DFT results

| formula | symmetry | case | theory | remark | result | experiment |
|---|---|---|---|---|---|---|
| SbSe3 | I4/mmm, tetragonal | - | r²SCAN+rVV10 | - | density 6.03 g/cm³; energy above competing phases 186 meV/atom; cohesive energy 2.72 eV/atom; states at Fermi level 0.26 per eV per atom | - |
| RuSb2 (ruthenium diantimonide) | I4/mcm, tetragonal | treated as non-magnetic | r²SCAN+rVV10 | - | formation energy -0.01 eV/atom | RuSb2 (Pnnm): formation enthalpy = -50.39 kJ/mol (powder, high-temperature direct synthesis calorimetry) |
| titanium technetium oxide TiTcO4 | I-4m2, tetragonal | - | r²SCAN+U | - | largest atomic moment 1.56 μB; magnetisation 0.00 T; lead of parallel spins over the best other order -81 meV per magnetic atom | - |
| lithium vanadium molybdenum nitride Li2VMo3N6 | Cm, monoclinic | - | DFT-PBEsol | - | formation energy -0.93 eV/atom | - |
| titanium molybdenum carbide TiMoC2 | P63/mmc, hexagonal | - | DFT-PBEsol | - | volume 9.9 Å³/atom | - |
| BaSiBi | P63/mmc, hexagonal | - | DFT-r2SCAN | - | density 6.07 g/cm³; energy above competing phases 313 meV/atom; cohesive energy 3.41 eV/atom; states at Fermi level 0.41 per eV per atom | - |
| Nb-Ni-Al compound Nb6NiAl | Pm-3, cubic | (210) face | DFT-r2SCAN | - | work function 4.15 eV | - |
| tin iridium oxide Sn2IrO6 | P21/c, monoclinic | - | r²SCAN+rVV10 | the magnetic order is undecided | largest atomic moment 0.07 μB; magnetisation 0.01 T; size of the spin polarisation at Fermi level 7 %; lead of parallel spins over the best other order 1 meV per magnetic atom | - |
| Al2VO4 | I-42d | - | DFT-HSE06 | - | calculated least direct gap 2.45 eV; density 4.20 g/cm³; energy above competing phases 17 meV/atom | - |
| yttrium scandium bismuth telluride YSc2Bi2Te | P63/mmc, hexagonal | - | DFT-r2SCAN | - | shear modulus 37 GPa; Young's modulus 92 GPa | - |
| Ta-V-Bi compound Ta2VBi | R-3m, rhombohedral | - | r²SCAN+rVV10 | - | density 12.52 g/cm³; energy above competing phases 130 meV/atom; cohesive energy 5.96 eV/atom; states at Fermi level 0.81 per eV per atom | - |
| TiNb3S6 | P6322 | - | DFT-r2SCAN | - | calculated band gap 0.00 eV | - |
| Ag3Sn2Te5 | R-3m | - | r²SCAN+rVV10 | - | calculated band gap 0.00 eV | - |
| manganese vanadium oxide MnVO4 | Imma, orthorhombic | - | r²SCAN+U | - | density 4.46 g/cm³; energy above competing phases 5 meV/atom | - |
| HfRu2Te6 | Pnnm | - | r²SCAN+rVV10 | - | volume 25.0 Å³/atom | - |
| Ta-Pt-Cu compound TaPtCu | Pnma, orthorhombic | (001) face | DFT-r2SCAN | - | surface energy 2.31 J/m2 | - |
| Nd2Tb4O8(O2) | P2/m | - | PET-OMat, harmonic, on a structure that the potential relaxed and DFT didn't | - | lowest optical phonon at Γ (negative if imaginary) by a learned potential 39 cm⁻¹; highest phonon at Γ without the LO shift by a learned potential 832 cm⁻¹; lowest phonon among the waves that double the cell (negative if imaginary) by a learned potential 6 cm⁻¹; most imaginary phonon (negative, or 0 if there is none) by a learned potential 0 cm⁻¹; top of the phonon spectrum by a learned potential 833 cm⁻¹; mean phonon frequency by a learned potential 290 cm⁻¹ | - |
| yttrium zinc germanide YZn4Ge2 | Pnma, orthorhombic | - | DFT-r2SCAN | - | energy above competing phases 47 meV/atom; states at Fermi level 0.13 per eV per atom | - |
| manganese aluminum fluoride MnAlF7 | Imma, orthorhombic | - | DFT-r2SCAN | - | mean voltage with Li down to 1.5 V 3.19 V; capacity for Li down to 1.5 V 499 mAh/g; change of volume with Li down to 1.5 V 14 % | - |
| (100) Pt8ReO4(PO4)(SO4)6 surface | P2, monoclinic | - | DFT-r2SCAN | - | surface energy 0.44 J/m2 | - |
| Sc-Ti-Co compound ScTiCo2 | Fm-3m, cubic | - | DFT-r2SCAN | - | bulk modulus 129 GPa | - |
| NaFeAs (sodium iron arsenide) | P4/nmm, tetragonal | - | the RPA on a second structure type (on r²SCAN's orbitals) | - | relative energy of the half-Heusler form by the RPA 410 meV per atom; absolute RPA energy difference from the half-Heusler form 410 meV per atom | - |
| lanthanum niobium oxide La2NbO4 | R-3m, rhombohedral | - | DFT-r2SCAN | - | density 6.42 g/cm³; energy above competing phases 158 meV/atom; cohesive energy 6.81 eV/atom; states at Fermi level 0.07 per eV per atom | - |
| iron titanium silicide Fe2TiSi | Pnma, orthorhombic | - | DFT-r2SCAN | - | magnetic moment 0.89 μB/atom | - |
| ScInSb2 | Pc | - | r²SCAN+rVV10 | - | volume 29.7 Å³/atom | - |
| Ag2HgGeTe4 | I-4 | - | r²SCAN+rVV10 | - | shear modulus 14 GPa; Young's modulus 37 GPa | - |
| strontium copper fluoride SrCuF4 | I4/mcm, tetragonal | - | DFT-r2SCAN | - | largest atomic moment 0.76 μB; magnetisation 0.00 T; lead of parallel spins over the best other order -1 meV per magnetic atom | - |
| Sc12Ni5In | Immm | - | DFT-r2SCAN | - | density 4.44 g/cm³; energy above competing phases -5 meV/atom; cohesive energy 4.47 eV/atom; states at Fermi level 0.93 per eV per atom | - |
| Y-Mg-Ni compound YMgNi4 | F-43m, cubic | - | DFT-r2SCAN | - | shear modulus 63 GPa; Young's modulus 163 GPa | - |
| YFe2CAs | Cmcm, orthorhombic | - | DFT-r2SCAN | - | bulk modulus 126 GPa | - |
| Au2O3Se3S | P1, triclinic | - | HSE06+D3 | - | calculated least direct gap 0.85 eV; density 6.94 g/cm³ | - |
| manganese iron boride MnFeB | P63mc, hexagonal | (20-23) face, treated as non-magnetic | DFT-PBEsol | - | surface energy 3.59 J/m2 | - |